Simulation summary

With DFT-LDA, we obtain for ScTaO4 (space group C2/m, monoclinic) (remark: doubtful: it includes the strain energy of another functional's geometry) a heat of formation of -3.5 eV atom⁻¹.
With optB86b-vdW, we obtain for ZrTiSi2 (space group P21/m) a density of states N(E) averaged over approximately EF ± 0.2 eV of 0.292 states/eV per atom.
Calculations on NbSeSBr2 (space group Cm, monoclinic) with PBE+D3(BJ) yield an atomic volume of 24 Å³ per atom.
With HSE03, we obtain for a neutral As vacancy defect in ordered AlP0.75As0.25 (space group P-4m2, tetragonal) (under +1.5% of biaxial strain in the (001) plane, 32-atom cell) (remark: doubtful) a calculated largest Eg near the Fermi energy of 1.045 eV and a net spin magnetisation per cell of 1 Bohr magnetons.
Calculations on Y incorporated on the Zn sublattice in zinc-blende ZnO (1 in 16) with MACE-MPA-0+D3(BJ) (machine-learned potential) yield a substitution energy E_sub of -3.5 eV.
With r2SCAN+D3(BJ), we obtain for InGa3Al2As6 (space group Pm, monoclinic) an electron band mass of 0.08 m0.
Calculations on L12 PtAu3 with r2SCAN meta-GGA (remark: doubtful: it includes the strain energy of another functional's geometry) yield a mixing energy relative to Pt and Au in the Fm-3m structure of 36.35 meV per atom.
With DFT (PBEsol), we obtain for Y3BiO4SeS (space group Amm2, orthorhombic) a reciprocal of the direction-averaged inverse hole effective mass of 1.360 m0, a VRH shear modulus G of 28.05 GPa, a polycrystalline Young's modulus (Hill) of 76.17 GPa, a highest zone-center phonon frequency of the computed cell of 599.6 1/cm, a νH of 0.358 and a longitudinal sound velocity vl (polycrystalline) of 4.460 km/s.
Calculations on the (100) surface of D022 TiAl3 (space group I4/mmm) (5.7 Å film) with EAM (force field) yield a specific surface energy of 0.9 J/m2.
With DFT (PBEsol), we obtain for Al incorporated on the Cd sublattice (site 2 of 2) in ordered Cd0.4Hg0.4Zn0.2Te (space group Cm, monoclinic) (1 in 6) an a of 7.920 Å, a lattice constant b of 4.564 Å, a c of 18.50 Å, an average of the 4 shortest interatomic distances from the doping site of 2.662 Å and a volume change per atom of -0.124 %.
Calculations on the (10-11) surface of SrAg4As2 (space group R-3m) (7.9 Å film) with DFT (PBE) yield a density of states N(E) averaged over approximately EF ± 0.2 eV of 0.316 states/eV per atom.
Calculations on the (100) surface of stishovite (SiO2) (space group P42/mnm) (6.4 Å film) with DFT (PBEsol) yield a calculated smallest direct gap of 4.545 eV. In experiments on bulk SiO2 (P42/mnm), the optical gap is 8.75 eV (single crystal, 290 K, optical absorption threshold).
Calculations on Mg incorporated on the In sublattice in a sheet of ordered In0.5Ga0.5S0.5Se0.5 (1 in 9) with DFT (PBE) yield an a of 3.880 Å, a thickness d from the bottommost to the topmost atom of 5.028 Å, an average of the 4 shortest interatomic distances from the doping site of 2.571 Å and a change in the in-plane area per atom of 0.750 %.
With r2SCAN+D3(BJ), we obtain for a neutral Hf vacancy defect in ordered Hf0.5Zr0.5STe (space group P3m1, trigonal) (24-atom cell, from the pure elements) a defect formation energy of 5.2 eV.
With r2SCAN meta-GGA, we obtain for the (11-20) surface of AgCu2 (space group P-3m1, trigonal) (6.7 Å film) a vacuum work function of 4.2 eV.
With DFT (PBEsol), we obtain for the (11-20) surface of L11 CoPt (5.3 Å film) a density of states N(E) averaged over approximately EF ± 0.2 eV of 1.297 states/eV per atom, a spin polarisation of the electronic states near the Fermi level of -71.93 % and a maximum atom-resolved spin moment of 1.999 Bohr magnetons.